First-principles data

cubic BaF2 by DFT-PBEsol (remark: doubtful) -> reciprocal of the direction-averaged inverse hole effective mass 3.600 mₑ
InAlPAs (Pmm2) by WC -> reciprocal of the direction-averaged inverse hole effective mass 0.175 mₑ
rocksalt BaS, biaxial ε∥ = -1%, (001) plane by PBE+D3(BJ)+SOC -> reciprocal of the direction-averaged inverse hole effective mass 0.557 mₑ
ordered AlP0.5As0.5 (P-4m2), biaxial ε∥ = +1%, (001) plane by DFT-r2SCAN -> reciprocal of the direction-averaged inverse hole effective mass 0.309 mₑ, strain energy 1.692 meV per atom, mean in-plane normal stress in the tension-positive convention 1.262 GPa
ordered Si0.5Ge0.5 (P-6m2) by DFT-PBEsol (remark: doubtful: the gap is so narrow that the bands may be inverted) -> reciprocal of the direction-averaged inverse hole effective mass 0.170 mₑ
zincblende BeTe by PBE+SOC -> reciprocal of the direction-averaged inverse hole effective mass 0.256 mₑ
A-La2O3, -3.6% strain applied along the [0001] axis by LAK -> reciprocal of the direction-averaged inverse hole effective mass 1.851 mₑ, strain energy 6.706 meV per atom, stress along the uniaxial loading direction (positive for tension) -3.170 GPa
O3-NaCoO2, biaxial ε∥ = +1%, (0001) plane by mBJ (remark: doubtful) -> reciprocal of the direction-averaged inverse hole effective mass 3.617 mₑ
HgF2 (mercury fluoride) (Fm-3m), under 6 GPa by PBE+SOC -> reciprocal of the direction-averaged inverse hole effective mass 2.132 mₑ
gamma-Mg2GeO4, biaxial ε∥ = +1.5%, (001) plane by DFT-r2SCAN (remark: doubtful) -> reciprocal of the direction-averaged inverse hole effective mass 0.963 mₑ
hexagonal ZnS, under 5 GPa by mBJ -> reciprocal of the direction-averaged inverse hole effective mass 0.637 mₑ [experiment: ZnS (P63mc) at ambient pressure: hole mass = 1.4 m_e (along c, top)]
c-BN, biaxial ε∥ = -1%, (001) plane by DFT (LDA) -> reciprocal of the direction-averaged inverse hole effective mass 0.530 mₑ